DFT (r2SCAN) gives CsCeO5As (space group C2/c, monoclinic) a hole mass (along c) of 0.73 m_e, a hole mass (normal to the bc plane) of 17 m_e and a hole mass (along b) of 18 m_e.
DFT (r2SCAN) predicts that Zr5Sb4 (space group P63/mcm, hexagonal) has a volume of 22 Å³/atom.
DFT (r2SCAN) gives AgCeNaS3 (space group P21/m, monoclinic) a mean Bader basin volume (Na) of 9.5 Å³, a mean Bader basin volume (Ag) of 21.5 Å³, a mean Bader basin volume (Ce) of 18.6 Å³ and a mean Bader basin volume (S) of 31.4 Å³.
DFT (r2SCAN) gives PbPdB2O6 (space group R-3, rhombohedral) a distance to the next valence band of 0.44 eV.
DFT (r2SCAN) gives Pt2La5As (space group I4/mcm, tetragonal) a mean Bader charge (La) of 1.21 e, a mean Bader charge (Pt) of -2.10 e and a mean Bader charge (As) of -1.83 e.
DFT (r2SCAN) predicts that In3CdMg4 (space group P4/mmm, tetragonal) has a wavelength (dip in reflectance) of 720 nm and a reflectance (dip in reflectance) of 74 %.
r2SCAN shifted to the HSE06 gap predicts that ZnP2 (space group Pna21, orthorhombic) has a refractive index at long wavelengths of 2.93, an electronic permittivity of 8.56, a refractive index at 589 nm of 3.21, a birefringence at long wavelengths of 0.083, a birefringence at 589 nm of 0.111 and an onset of direct absorption at 1 per μm of 2.67 eV. When ZnP2 (P41212) is measured, the refractive index is 3.115 (single crystal, at 632.8 nm, along c, 293 K).
r2SCAN+rVV10 predicts that Ag2SiTe4 (space group I-42m) has a computed band gap of 0.0 eV.
DFT (r2SCAN) gives SnRu4Sc3 (space group R-3m, rhombohedral) an electrons per atom (filled shells, Sn 5p) of 2.7 and a band centre from the Fermi level (filled shells, Sn 5p) of -3.68 eV.
r2SCAN+rVV10 gives Al(OH)2I·2H2O (space group C2/c) an electron mass (at 16° from a) of 0.37 m_e, an electron mass (at 16° from the normal to the ab plane) of 0.40 m_e and an electron mass (along b) of 0.42 m_e.
r2SCAN+U gives W2O13P3 (space group P-1, triclinic) an electron density of states mass of 10 m_e, an effective density of conduction states at 300 K of 8.5e+20 per cm³, a distance to the next conduction band of its spin of 0.01 eV, a distance to the conduction bottom of the other spin of 0.01 eV, a hole mass of 4.9 m_e and a hole density of states mass of 5.2 m_e.
DFT (r2SCAN) gives HfTiMo14 (space group Cmmm) a colour CIELAB (L*) of 82, a colour CIELAB (a*) of 1, a colour CIELAB (b*) of 2 and a colour CIELAB (C*) of 2.
DFT (r2SCAN) gives Zn2RuMg8 (space group C2/m, monoclinic) a shear modulus of 24.5 GPa, a Young's modulus of 62.7 GPa, a Poisson ratio of 0.28, a density of 3.37 g/cm³, a hydrostatic bulk modulus of 47.0 GPa and a universal anisotropy index of 1.9.
r2SCAN+rVV10 predicts that PaTlNa2Te4 (space group P2/m, monoclinic) has an electrons per atom (filled shells, Te 5s) of 1.7, a band centre from the valence band top (filled shells, Te 5s) of -10.63 eV, an electrons per atom (filled shells, Te 5p) of 4.5 and a band centre from the valence band top (filled shells, Te 5p) of -2.13 eV.
DFT (r2SCAN) gives BiCu3Pd4 (space group P4/mmm, tetragonal) an electrons per atom (filled shells, Pd 4d) of 9.4, a band centre from the Fermi level (filled shells, Pd 4d) of -2.94 eV, an electrons per atom (filled shells, Cu 3d) of 9.8, a band centre from the Fermi level (filled shells, Cu 3d) of -2.33 eV, an electrons per atom (filled shells, Bi 6s) of 1.7 and a band centre from the Fermi level (filled shells, Bi 6s) of -11.57 eV.
DFT (r2SCAN) gives In3Cu2NiZrSc2 (space group Amm2, orthorhombic) (remark: metallic, and in good metals electrons carry most of the heat) a bulk over shear modulus of 2.12, a longitudinal sound speed of 4.91 km/s, a transverse sound speed of 2.64 km/s, a mean sound speed of 2.95 km/s, a Debye temperature of 334 K and a minimum lattice thermal conductivity of 0.82 W/(m K).